Computed values

crystal  symmetry  system  theory  volume [Å³/atom]  observed
tetragonal Ba2BiNbO6  I4/m, tetragonal  -  r2SCAN  15.8  -
RbCdBrCl2  Cmmm  -  r2SCAN  29.7  -
MgCd2WO6  I4/m  -  HSEsol  11.2  -
Tl3VSe4  I-43m  -  PBE  30.9  -
monoclinic CoLi4O6Ti  P2/m, monoclinic  -  r2SCAN+U  8.4  -
orthorhombic CrIMnSeTe  Pnma, orthorhombic  -  r2SCAN+rVV10  25.6  -
WOsPt  Pnma  -  r2SCAN  15.0  -
orthorhombic Fe2MgO4  Imma, orthorhombic  -  r2SCAN+rVV10  10.3  Fe2MgO4 (P4122): volume = 9.98 Å³/atom (diffraction)
orthorhombic BrNSi  Pca21, orthorhombic  -  r2SCAN+D4  18.9  -
cubic Al2Pr5Ru3  I213, cubic  -  r2SCAN  24.4  -
cubic MnNiO3  Im-3, cubic  -  r2SCAN  9.2  -
CuFe3TiS4  P-43m  -  r2SCAN  17.6  -
trigonal I3La3N  P-31m, trigonal  -  r2SCAN+rVV10  32.8  -
monoclinic Cs2Pd3Se5  Cm, monoclinic  -  HSEsol  30.8  -
tetragonal AgCs2F6Ni  P4/mmm, tetragonal  -  r2SCAN+U  16.2  -
hexagonal N3PTh3  P63mc, hexagonal  -  PBE  19.4  -
K2NiO3  Pnma  -  r2SCAN+U  14.1  -
monoclinic Sr2CmTaO6  P21, monoclinic  -  r2SCAN  14.7  -
monoclinic Bi11Cd6Mg9Pm  Pm, monoclinic  -  r2SCAN  31.4  -
RbMnTe2  I-4m2  -  r2SCAN  35.5  -
hexagonal B2Pt3  P63/mmc, hexagonal  without spin polarization  r2SCAN  12.3  -
tetragonal La2Pt2Y  P4/mbm, tetragonal  -  PBE  26.4  -
tetragonal F2Pd  I41/amd, tetragonal  -  PBE0  15.5  F2Pd (P42/mnm): volume = 13.87 Å³/atom (diffraction)
hexagonal AgLaMg  P-62m, hexagonal  -  PBE  26.5  -